Calculated properties

Task: estimate the HSE result for Ga3As2Se [P-3m1].
Answer: density of states within about 0.2 eV of the Fermi energy 0.246 states/eV per atom

Q: What does GGA-PBEsol give for UFe4Si4 [I4/m] (+3.6% biaxial strain in the (001) plane, other dimensions held) (remark: not the ground state)?
A: The density of states within about 0.2 eV of the Fermi energy is 1.287 states/eV per atom, the spin polarization near EF is 55.75 %, the maximum atom-resolved spin moment is 2.120 μB, the E(ε) − E(0) is 33.13 meV/atom and the avg. in-plane stress (+ = tension) is 10.57 GPa.

When SiO2 (amorphous) is measured, the electron mass is 0.5 m_e (film, tunnelling effective mass, thermally grown thin oxide, Fowler-Nordheim tunnelling).
Task: estimate the HSE result for high tridymite (SiO2).
Answer: me* 0.60 m₀

Task: estimate the HSE result for Y3IrAl3SnGe [P-6, hexagonal].
Answer: density of states within about 0.2 eV of the Fermi energy 0.204 states/eV per atom

Q: What does DFT-LDA give for Fe2PtAgNi4 [P4/mmm, tetragonal]?
A: The single-crystal elastic constant C13 is 193.5 GPa, the single-crystal elastic constant C33 is 307.8 GPa, the single-crystal elastic constant C44 is 135.7 GPa, the maximum atom-resolved spin moment is 2.876 μB, the MCA energy (positive for easy-axis anisotropy) is -0.061 meV/atom and the magnetocrystalline anisotropy energy density (positive for an easy axis) is -0.833 MJ/m³.

Q: What does PET-OMat-S (machine-learned potential) give for PtCo8 [I4/mmm, tetragonal]?
A: The lowest optical phonon frequency at Γ (imaginary shown as negative) is 121.2 cm⁻¹.

Task: estimate the GGA-PBEsol result for CoCu2In3 [P-3m1, trigonal].
Answer: lowest optical phonon frequency at Γ (imaginary shown as negative) 71.08 cm⁻¹

Task: estimate the HSE06+D3(BJ) result for C18H12N2S2 [P-1, triclinic].
Answer: volume 10 Å³ per atom

Q: What does mBEEF give for ordered Hf0.5Zr0.5V3Ge2 [Amm2, orthorhombic] (-2.4% biaxial strain in the (001) plane)?
A: The computed Eg is 0.0 eV.

Task: estimate the r²SCAN result for FeIn2S4 [I-4, tetragonal] (-1% biaxial strain in the (110) plane).
Answer: magnetic moment per atom 0.6 μ_B/atom

Task: estimate the PET-MAD-S 1.6+D3(BJ) (machine-learned potential) result for IrTeF [P3m1, trigonal].
Answer: lowest optical phonon frequency at Γ (imaginary shown as negative) 132.7 cm⁻¹

Q: What does r²SCAN give for BaSr2S3 [C2/c, monoclinic]?
A: The volume is 29 Å³ per atom.

Task: estimate the GFN1-xTB (tight binding) result for GeSi7 [R-3m].
Answer: density of states within about 0.2 eV of the Fermi energy 0.704 states/eV per atom

Q: What does r²SCAN give for ordered Hg0.375Zn0.625S0.875Se0.125 [P3m1, trigonal]?
A: The me* is 0.13 m₀.

Q: What does r²SCAN give for Ca2Au2Cu3 [C2/m, monoclinic] (-2.4% uniaxial strain along [001])?
A: The a-axis lattice constant is 10.04 Å, the cell parameter along the b axis is 4.451 Å, the lattice constant c is 6.262 Å, the mass density is 8.429 g cm⁻³, the mean NN distance is 2.657 Å and the minimum first-shell distance around Cu is 2.466 Å.

Q: What does HSE06+D3 give for HfZr2S5Te [P1, triclinic]?
A: The volume is 25 Å³ per atom.

Q: What does DFT-LDA give for Au2Mn [I4/mmm, tetragonal]?
A: The volume is 15 Å³ per atom.

Q: What does MACE-MPA-0 (machine-learned potential) give for V3FeCo4 [I4/mmm, tetragonal] (at 2.5 GPa)?
A: The volume is 11 Å³ per atom.

Experimentally, HfO2 (P21/c) has a static permittivity of 18 (monoclinic, 298 K, approximate).
Task: estimate the GGA-PBEsol result for monoclinic HfO2 [P21/c, monoclinic].
Answer: low-frequency dielectric constant 18

Q: What does GGA-PBEsol give for LiAgPb2Te2F2 [P-4m2] (remark: doubtful)?
A: The hole eff. mass (directional harmonic avg.) is 0.718 m₀.

Task: estimate the HSE result for AgHg2GaTe4 [I-42m] (-0.75% biaxial strain in the (001) plane).
Answer: computed Eg^dir 0.570 eV, E(ε) − E(0) 0.556 meV/atom and avg. in-plane stress (+ = tension) -0.346 GPa

Q: What does optPBE-vdW give for La2SnCl2 [R-3m, rhombohedral]?
A: The K0 is 23 GPa.

Task: estimate the r²SCAN result for ordered GaSi0.5Ge0.5O3 [P31m, trigonal].
Answer: hole eff. mass (directional harmonic avg.) 1.018 m₀

Q: What does SevenNet-0 (machine-learned potential) give for ordered Ba0.5Sr0.5SnH6 [R-3m, rhombohedral]?
A: The volume is 13 Å³ per atom.

In the lab, unstrained InTaO4 (P2/c) shows a volume of 11.98 Å³/atom (diffraction).
Q: What does GGA-PBEsol give for wolframite-type InTaO4 (+1% biaxial strain in the (010) plane)?
A: The volume is 12 Å³ per atom.

Q: What does SevenNet-0 (machine-learned potential) give for Ag6TeO6 [R-3, rhombohedral] (remark: doubtful: it relaxed to a cell whose proportions differ from the given one's by over 8%)?
A: The Hill shear modulus is 10.79 GPa, the Young's modulus E in the Hill approximation is 29.94 GPa, the single-crystal elastic constant C11 is 63.29 GPa, the single-crystal elastic constant C12 is 31.47 GPa, the single-crystal elastic constant C13 is 40.79 GPa and the single-crystal elastic constant C33 is 47.68 GPa.

Task: estimate the OFR2 result for Cu3AuSn6 [R-3m] (remark: doubtful: it includes the strain energy of another functional's geometry).
Answer: enthalpy of formation 0.0 eV/atom

Q: What does r2SCAN+rVV10 give for C8H6N2O2S4 [P-1, triclinic] (at 0.5 GPa)?
A: The computed Eg^dir is 1.386 eV.

Task: estimate the r2SCAN-L result for Mg3Al3Si2TaO14 [P321, trigonal].
Answer: enthalpy of formation -3.0 eV/atom

Task: estimate the r²SCAN result for In3AlP3Sb [Pm] (remark: doubtful: the gap is so narrow that the bands may be inverted).
Answer: me* 0.09 m₀

Q: What does rVV10 give for V5MoFe4 [P4/mmm, tetragonal]?
A: The K0 is 207 GPa.

Task: estimate the HSE result for SrMg6Al2 [P4/mmm] (+0.75% biaxial strain in the (001) plane).
Answer: density of states within about 0.2 eV of the Fermi energy 0.304 states/eV per atom